First-principles data

According to hybrid DFT (HSE06), triclinic Sc4Ti3O12 (space group P-1) has a theoretical lowest direct bandgap of 4.53 eV.
At the hybrid DFT (HSE06) level, Tl2PdAs4Se8 (space group P-1) shows a theoretical lowest direct bandgap of 1.51 eV and a theoretical band gap with SOC of 1.32 eV.
According to hybrid DFT (HSE06), trigonal ScInSb2B3N3Te6 (space group P3) has a theoretical lowest direct bandgap of 0.93 eV.
At the hybrid DFT (HSE06) level, rhombohedral Sr6YGa(BO3)6 (space group R-3) shows a theoretical lowest direct bandgap of 6.60 eV.
According to hybrid DFT (HSE06), rhombohedral Al4Si4C7 (space group R-3m) has a theoretical lowest direct bandgap of 2.36 eV, a ρ_calc of 3.12 g/cm^3 and an E_compound − E_competing phases of 75 meV per atom.
According to hybrid DFT (HSE06), tetragonal ordered Mg0.25Hg0.5Zn0.25Se (space group I-42m) has a theoretical lowest direct bandgap of 1.23 eV.
At the hybrid DFT (HSE06) level, rhombohedral AlSiSe (space group R-3m) shows a theoretical lowest direct bandgap of 2.43 eV.
According to hybrid DFT (HSE06), tetragonal TeO2 (tellurium dioxide) (space group P-421m) has a theoretical lowest direct bandgap of 5.02 eV. Experimentally, TeO2 (alpha-TeO2 (paratellurite), P41212) has a smallest direct gap of 3.79 eV (powder, diffuse reflectance spectroscopy).
At the r²SCAN+rVV10 level, tetragonal MgIn2SiP4 (space group I-42m) shows a theoretical lowest direct bandgap of 2.04 eV.
At the hybrid DFT (HSE06) level, HfAl4C4 (space group R-3m) shows a theoretical lowest direct bandgap of 1.47 eV.
According to hybrid DFT (HSE06), monoclinic Ba2ErCl7 (space group P21/c) (remark: 4f levels left out) has a theoretical lowest direct bandgap of 6.39 eV and a theoretical band gap with SOC of 6.27 eV.
At the hybrid DFT (HSE06) level, hexagonal RaHfSe3 (space group P63/mmc) shows a theoretical lowest direct bandgap of 0.37 eV and a theoretical band gap with SOC of 0.27 eV.
According to hybrid DFT (HSE06), orthorhombic Si3Se2S4 (space group Fdd2) has a theoretical lowest direct bandgap of 3.53 eV and a theoretical band gap with SOC of 3.53 eV.
At the hybrid DFT (HSE06) level, orthorhombic magnesium germanium nitride shows a theoretical lowest direct bandgap of 4.18 eV and a theoretical band gap with SOC of 4.18 eV. When MgGeN2 (Pna21) is measured, the band gap is 4.28 eV (film, optical transmittance).
At the hybrid DFT (HSE06) level, CdPtTe2Cl2 (space group P-3m1) shows a theoretical lowest direct bandgap of 1.30 eV.
At the hybrid DFT (HSE06) level, orthorhombic NaAuSb2 (space group Pna21) shows a theoretical lowest direct bandgap of 0.46 eV, a ρ_calc of 7.16 g/cm^3 and an E_compound − E_competing phases of 36 meV per atom.